Calculated properties

CaCo2N2 (P-3m1, no. 164)
functional: r²SCAN
bulk modulus B_0: 135 GPa

CaCu4O6 (P-1, no. 2)
functional: r²SCAN+U+rVV10
bulk modulus B_0: 78 GPa

La4GdO7 (Cm, no. 8)
functional: r²SCAN
bulk modulus B_0: 116 GPa

ordered Cr2Se1.5S1.5 (Cmc2_1, no. 36)
functional: r²SCAN+rVV10
bulk modulus B_0: 68 GPa

Cr7Ge (P-4m2, no. 115)
functional: r²SCAN
bulk modulus B_0: 85 GPa

Ba4Mn2Hf2O11 (P4_2/mmc, no. 131)
functional: r²SCAN
bulk modulus B_0: 148 GPa

LiMnSe2 (P-31m)
functional: r²SCAN
bulk modulus B_0: 61 GPa

Co4NiRh (P-6)
functional: r²SCAN
bulk modulus B_0: 233 GPa

Cs4BiCu6SbF22 (Cm, no. 8)
functional: r²SCAN+U
bulk modulus B_0: 36 GPa

RbBC8 (P-62m)
functional: r²SCAN+rVV10
bulk modulus B_0: 92 GPa

Mn4Pt2Cu2N (P4/mmm)
functional: r²SCAN
bulk modulus B_0: 148 GPa

ThFe2GeC (P4mm)
functional: r²SCAN
bulk modulus B_0: 109 GPa

Os2TiGe (Fm-3m, no. 225)
functional: r²SCAN
bulk modulus B_0: 279 GPa

NiGaCrO4 (Imma, no. 74)
functional: r²SCAN+U
bulk modulus B_0: 214 GPa

Mn2BiSb (P-6m2, no. 187)
functional: r²SCAN
bulk modulus B_0: 50 GPa

CaCr2O4 (Pnma)
functional: r²SCAN+U
bulk modulus B_0: 194 GPa
measured: bulk modulus 183 GPa (295 K, synchrotron X-ray diffraction to 16.2 GPa)

LiScP8 (P-1, no. 2)
functional: r²SCAN
bulk modulus B_0: 57 GPa

MoFe3Al6Si2 (P4/nmm)
functional: r²SCAN
bulk modulus B_0: 143 GPa

Cs2NiFeO4 (P-1, no. 2)
functional: r²SCAN+U
bulk modulus B_0: 62 GPa

Fe11Si5 (Pm-3m)
functional: r²SCAN
bulk modulus B_0: 230 GPa

CuRu2O6 (Immm)
functional: r²SCAN+U
bulk modulus B_0: 197 GPa

ScV2O6 (Cm)
functional: r²SCAN+U
bulk modulus B_0: 47 GPa

α-SnS (Pnma)
functional: r²SCAN+rVV10
bulk modulus B_0: 33 GPa
measured: bulk modulus 36.6 GPa (synchrotron powder XRD under pressure)

V3WN4 (P-6m2)
functional: r²SCAN
bulk modulus B_0: 364 GPa